DFT results

At the DFT-r2SCAN level, epsilon-NiIn [P6/mmm] shows a dν/dP of the highest-wavenumber mode of 4.5 cm-1/GPa, a Grüneisen parameter of the highest-frequency mode of 2.17, a lowest Grüneisen parameter among modes from 50 cm-1 upward of -0.6 and a B of 117 GPa.
According to DFT-r2SCAN, cubic Laves phase CaPd2 has a dν/dP of the highest-wavenumber mode of 5.8 cm-1/GPa, a Grüneisen parameter of the highest-frequency mode of 2.39, a lowest Grüneisen parameter among modes from 50 cm-1 upward of -0.1 and a B of 104 GPa.
At the DFT-r2SCAN level, C4Ta2Ti3 [C2/m] shows a dν/dP of the highest-wavenumber mode of 3.0 cm-1/GPa, a Grüneisen parameter of the highest-frequency mode of 0.97, a lowest Grüneisen parameter among modes from 50 cm-1 upward of 0.3 and a B of 232 GPa.
At the DFT-r2SCAN level, AlVO4 [P-1] shows a dν/dP of the highest-wavenumber mode of 5.1 cm-1/GPa, a Grüneisen parameter of the highest-frequency mode of 0.58, a lowest Grüneisen parameter among modes from 50 cm-1 upward of -1.6 and a B of 119 GPa.
According to r2SCAN+U, BaF5Mn [P212121] has a dν/dP of the highest-wavenumber mode of 5.2 cm-1/GPa, a Grüneisen parameter of the highest-frequency mode of 0.36, a lowest Grüneisen parameter among modes from 50 cm-1 upward of -0.8 and a B of 44 GPa.
At the DFT-r2SCAN level, ordered GaSb0.125As0.875 [F-43m] shows a dν/dP of the highest-wavenumber mode of 4.5 cm-1/GPa, a Grüneisen parameter of the highest-frequency mode of 1.21, a lowest Grüneisen parameter among modes from 50 cm-1 upward of -1.2 and a B of 69 GPa.
According to r2SCAN+U, Ca3Fe2O6 [I4/mmm] has a dν/dP of the highest-wavenumber mode of 4.7 cm-1/GPa, a Grüneisen parameter of the highest-frequency mode of 0.90, a lowest Grüneisen parameter among modes from 50 cm-1 upward of 0.63 and a B of 133 GPa.
According to DFT-r2SCAN, Al8CaFe4 [I4/mmm] has a dν/dP of the highest-wavenumber mode of 6.0 cm-1/GPa, a Grüneisen parameter of the highest-frequency mode of 1.58, a lowest Grüneisen parameter among modes from 50 cm-1 upward of 0.36 and a B of 100 GPa.
According to DFT-r2SCAN, Mg2N2Zn [I4/mmm] has a dν/dP of the highest-wavenumber mode of 4.4 cm-1/GPa, a Grüneisen parameter of the highest-frequency mode of 0.71, a lowest Grüneisen parameter among modes from 50 cm-1 upward of 0.1 and a B of 118 GPa.
At the r2SCAN+rVV10 level, CaAu2F12 [P-4m2] shows a dν/dP of the highest-wavenumber mode of 7.3 cm-1/GPa, a Grüneisen parameter of the highest-frequency mode of 0.20, a lowest Grüneisen parameter among modes from 50 cm-1 upward of -0.7 and a B of 18 GPa.
According to r2SCAN+rVV10, 4H-gallium monoselenide has a dν/dP of the highest-wavenumber mode of 4.5 cm-1/GPa, a Grüneisen parameter of the highest-frequency mode of 0.39, a lowest Grüneisen parameter among modes from 50 cm-1 upward of -0.2 and a B of 26 GPa. Experiment gives GaSe (P-6m2) a bulk modulus of 28.6 GPa (the Reuss average, which is a lower bound, from measured elastic constants).
According to DFT-r2SCAN, baddeleyite-type titanium(IV) oxide [P21/c] has a dν/dP of the highest-wavenumber mode of 3.6 cm-1/GPa, a Grüneisen parameter of the highest-frequency mode of 0.79 and a B of 177 GPa. Experiment gives it a bulk modulus of 290 GPa (powder, high-pressure X-ray diffraction).